DFT results

## MnSiO3 (space group C2/c)
HSE results
volume: 11.8 Å³/atom
expt.: MnSiO3 (P-1): volume = 11.60 Å³/atom (diffraction)

## Dy2Ti2O7 (space group Fd-3m)
r²SCAN results
volume: 11.7 Å³/atom